First-principles data

Compound; Symmetry; Case; Theory; Remark; Result; expt.
B2 FeV; -; lattice parameters set to VRu values; DFT-LDA; -; "c12 84.65 GPa; c44 46.92 GPa; highest spin magnetic moment among all atomic sites 1.195 μ_B"; unstrained FeV (Pm-3m): ordered moment = 0.9 μB (for Fe, ordered alloy, sublattice average, slight atomic disorder, neutron diffraction)
Se2V; P-3m1; -; PBE+D3(BJ); not the ground state; "c12 12.35 GPa; c13 15.24 GPa; c33 47.81 GPa; c44 23.99 GPa; highest spin magnetic moment among all atomic sites 0.472 μ_B; Poisson's ratio ν_H in the Hill approximation 0.163"; -
fcc Cu; -; -; DFT (PBEsol); doubtful; c12 148.6 GPa; C12 = 121 GPa (fcc, single crystal)
B2 FeRh; Pm-3m; -; optB88-vdW; -; "c12 174.9 GPa; c44 104.2 GPa; highest spin magnetic moment among all atomic sites 3.114 μ_B; Poisson's ratio ν_H in the Hill approximation 0.340; polycrystalline longitudinal sound velocity 5.550 km/s; polycrystalline transverse sound velocity 2.733 km/s"; ordered moment = 3.2 μB (CsCl type, for Fe, antiferromagnetic phase, neutron diffraction)
NbV; Pm-3m; -; DFT (PBE); -; "c12 134.7 GPa; c44 10.71 GPa; Poisson's ratio ν_H in the Hill approximation 0.438; polycrystalline longitudinal sound velocity 5.184 km/s; polycrystalline transverse sound velocity 1.725 km/s; Θ_D (elastic) 232.4 K"; NbV (alloy, Im-3m): Poisson's ratio = 0.381 (Hill average of constants from in-situ neutron diffraction), Debye temperature = 298 K (calorimetric, low-temperature specific heat)
fcc Co; -; -; LAK; -; "c12 155.0 GPa; c44 157.9 GPa; highest spin magnetic moment among all atomic sites 1.994 μ_B; Poisson's ratio ν_H in the Hill approximation 0.281; polycrystalline longitudinal sound velocity 6.053 km/s; polycrystalline transverse sound velocity 3.343 km/s"; "C12 = 160 GPa (298 K), C44 = 92 GPa (298 K), Poisson's ratio = 0.337 (β (fcc), 298 K); Co (P63/mmc): longitudinal speed of sound = 5.73 km/s (298 K), transverse speed of sound = 3.1 km/s (293 K); Co (cubic close-packed (fcc), nanocrystalline, Fm-3m): ordered moment = 1.8 μB (film, 21.6 nm, for Co, 300 K, SQUID magnetometry)"
D03-ordered AlFe3; -; -; DFT (PBE); -; "c12 159.8 GPa; c44 138.8 GPa; highest spin magnetic moment among all atomic sites 2.362 μ_B; Poisson's ratio ν_H in the Hill approximation 0.335"; C12 = 130.61 GPa (DO3), C44 = 124.8 GPa (DO3), ordered moment = 1.46 μB (for Fe, Fe II site, average)
HgMgNaNd; F-43m; -; DFT (PBEsol); not the ground state; "c12 27.75 GPa; c44 22.66 GPa; highest spin magnetic moment among all atomic sites 3.288 μ_B"; -
Heusler Co2GaMn; -; -; r2SCAN meta-GGA; -; "c12 151.5 GPa; c44 157.6 GPa; highest spin magnetic moment among all atomic sites 2.949 μ_B; Poisson's ratio ν_H in the Hill approximation 0.270; polycrystalline longitudinal sound velocity 6.046 km/s; polycrystalline transverse sound velocity 3.395 km/s"; ordered moment = 3 μB (L21, for Mn)
bcc Fe; Im-3m; -; DFT (PBEsol); -; "c12 174.9 GPa; c44 124.7 GPa; highest spin magnetic moment among all atomic sites 2.102 μ_B"; C12 = 136 GPa (bcc, single crystal, 300 K, adiabatic), C44 = 121.9 GPa (extrapolated to 0 K, ultrasonic), ordered moment = 2.18 μB (for Fe, net of 3d and 4s parts, neutron diffraction)
Ni; Fm-3m; -; DFT (PBEsol); -; "c12 184.7 GPa; c44 147.9 GPa; highest spin magnetic moment among all atomic sites 0.616 μ_B; Poisson's ratio ν_H in the Hill approximation 0.299; polycrystalline longitudinal sound velocity 6.264 km/s; polycrystalline transverse sound velocity 3.357 km/s"; C12 = 150 GPa (fcc, single crystal), C44 = 131.7 GPa (0 K), ordered moment = 0.6 μB (fcc, for Ni, 0 K, neutron diffraction), Poisson's ratio = 0.31 (fcc), longitudinal speed of sound = 5.63 km/s (polycrystal, 293 K), transverse speed of sound = 3000 m/s, or 3 km/s (298 K)
NiPd; P-3m1; -; DFT (PBEsol); -; "c12 165.3 GPa; c13 152.7 GPa; c33 313.8 GPa; c44 45.06 GPa; highest spin magnetic moment among all atomic sites 0.786 μ_B; direction-averaged Drude plasma frequency 5.850 eV"; -
YCu2Er; Fm-3m; on the lattice of YCu2In; DFT (PBEsol); -; "c12 98.28 GPa; c44 60.02 GPa; highest spin magnetic moment among all atomic sites 2.546 μ_B; Poisson's ratio ν_H in the Hill approximation 0.326; polycrystalline longitudinal sound velocity 4.489 km/s; polycrystalline transverse sound velocity 2.280 km/s"; -
rutile GeO2; P42/mnm; -; DFT (PBEsol); doubtful; "c12 190.1 GPa; Poisson's ratio ν_H in the Hill approximation 0.266; polycrystalline longitudinal sound velocity 8.294 km/s"; C12 = 188.2 GPa (rutile structure, 298 K), Poisson's ratio = 0.26 (tetragonal), longitudinal speed of sound = 8.56 km/s (rutile, 293 K, Hill average of single-crystal elastic constants, ultrasonic pulse)
L12 Fe3Pt; Pm-3m; -; DFT (PBE); -; "c12 168.5 GPa; c44 63.20 GPa; highest spin magnetic moment among all atomic sites 2.720 μ_B; Poisson's ratio ν_H in the Hill approximation 0.420"; ordered moment = 2.7 μB (ordered fcc, for Fe)
L12 Fe3Pd; Pm-3m; -; DFT (PBE); -; "c12 160.7 GPa; c44 55.68 GPa; highest spin magnetic moment among all atomic sites 2.741 μ_B; Poisson's ratio ν_H in the Hill approximation 0.443"; -
Er; Fm-3m; -; DFT (PBEsol); not the ground state; "c12 21.20 GPa; c44 24.02 GPa; highest spin magnetic moment among all atomic sites 2.346 μ_B"; Er (hcp, P63/mmc): ordered moment = 9 μB (for Er, neutron diffraction)
Mn2NiGaN; P4/mmm; -; DFT (PBEsol); -; "c12 179.0 GPa; c13 120.0 GPa; c33 338.9 GPa; c44 65.01 GPa"; -
rock-salt CrN; Fm-3m; -; DFT (PBEsol); not the ground state; "c12 85.87 GPa; c44 66.25 GPa; highest spin magnetic moment among all atomic sites 1.584 μ_B; Poisson's ratio ν_H in the Hill approximation 0.290; polycrystalline longitudinal sound velocity 7.104 km/s; polycrystalline transverse sound velocity 3.865 km/s"; "ordered moment = 2.4 μB (for Cr, in the orthorhombic phase below the Néel point, by neutron diffraction); CrN (Fm-3m): Poisson's ratio = 0.22 (film)"
CrHfN2; P4/mmm; -; r2SCAN meta-GGA; -; "c12 135.9 GPa; c13 116.5 GPa; c33 530.0 GPa; c44 144.2 GPa; highest spin magnetic moment among all atomic sites 3.056 μ_B; Poisson's ratio ν_H in the Hill approximation 0.221"; -
half-Heusler NiSbV; -; -; DFT (PBEsol); doubtful; c12 103.3 GPa; -
C2CrTa; P4/mmm; lattice parameters set to VTaC2 values; DFT (PBE); -; "c12 189.9 GPa; c13 98.38 GPa; c33 603.3 GPa; c44 145.9 GPa; highest spin magnetic moment among all atomic sites 1.968 μ_B"; -
D03 Fe3Ga; -; lattice parameters set to Fe3Al values; DFT (PBE); -; "c12 167.8 GPa; c44 133.6 GPa; highest spin magnetic moment among all atomic sites 2.387 μ_B; Poisson's ratio ν_H in the Hill approximation 0.381"; unstrained Fe3Ga (Fm-3m): ordered moment = 2.18 μB (for Fe, 298 K, site D)
L12 AlNi3; -; -; DFT (PBE); -; "c12 149.7 GPa; c44 129.5 GPa; highest spin magnetic moment among all atomic sites 0.257 μ_B; direction-averaged Drude plasma frequency 4.311 eV; ρ_0λ averaged over transport directions 9.925 10⁻¹⁶ Ω m²; Poisson's ratio ν_H in the Hill approximation 0.295"; C12 = 148 GPa (quoted from Yoo), C44 = 125.8 GPa (cubic, single crystal), ordered moment = 0.075 μB (cubic Cu3Au type (L1_2), for Ni, magnetisation), Poisson's ratio = 0.305 (polycrystal, 298 K)
tau-AlMn; -; -; DFT (PBE); -; "c12 42.63 GPa; c13 102.0 GPa; c33 145.9 GPa; c44 122.0 GPa; highest spin magnetic moment among all atomic sites 2.369 μ_B"; AlMn (τ, P4/mmm): ordered moment = 1.94 μB (for Mn)
C1b MnPtSb; -; -; r2SCAN meta-GGA; -; "c12 101.3 GPa; c44 45.21 GPa; highest spin magnetic moment among all atomic sites 4.117 μ_B; Poisson's ratio ν_H in the Hill approximation 0.361; polycrystalline longitudinal sound velocity 4.029 km/s; polycrystalline transverse sound velocity 1.879 km/s"; ordered moment = 4.02 μB (for Mn, XMCD sum rules)
AgAl2Co; P4/mmm; -; DFT (PBEsol); -; "c12 80.56 GPa; c13 116.0 GPa; c33 148.3 GPa; c44 74.93 GPa; highest spin magnetic moment among all atomic sites 0.534 μ_B; Poisson's ratio ν_H in the Hill approximation 0.306"; -
AlN; P-6m2; -; r2SCAN+rVV10; doubtful; c12 286.4 GPa; -
Be2CoCr; Fm-3m; -; DFT (PBEsol); -; "c12 147.1 GPa; c44 147.1 GPa; highest spin magnetic moment among all atomic sites 2.129 μ_B; Poisson's ratio ν_H in the Hill approximation 0.293; polycrystalline longitudinal sound velocity 6.915 km/s; polycrystalline transverse sound velocity 3.741 km/s"; -
CoFPSn; P4/mmm; -; DFT (PBEsol); -; "c12 64.47 GPa; c13 39.36 GPa; c33 324.4 GPa; c44 10.20 GPa; highest spin magnetic moment among all atomic sites 1.955 μ_B; Poisson's ratio ν_H in the Hill approximation 0.344"; -
L12 FeNi3; Pm-3m; -; PW91; -; "c12 155.8 GPa; c44 128.3 GPa; highest spin magnetic moment among all atomic sites 2.851 μ_B; Poisson's ratio ν_H in the Hill approximation 0.292; polycrystalline longitudinal sound velocity 6.089 km/s; polycrystalline transverse sound velocity 3.299 km/s"; C12 = 148 GPa (298 K), C44 = 123 GPa (rectangular parallelepiped resonance), ordered moment = 2.97 μB (Cu3Au type (L1_2), for Fe, 298 K, neutron diffraction and magnetization)
VCr2Sn; Fm-3m; -; DFT-LDA; doubtful; "c12 132.0 GPa; c44 86.82 GPa; highest spin magnetic moment among all atomic sites 2.076 μ_B; Poisson's ratio ν_H in the Hill approximation 0.304; polycrystalline longitudinal sound velocity 5.954 km/s; polycrystalline transverse sound velocity 3.161 km/s"; -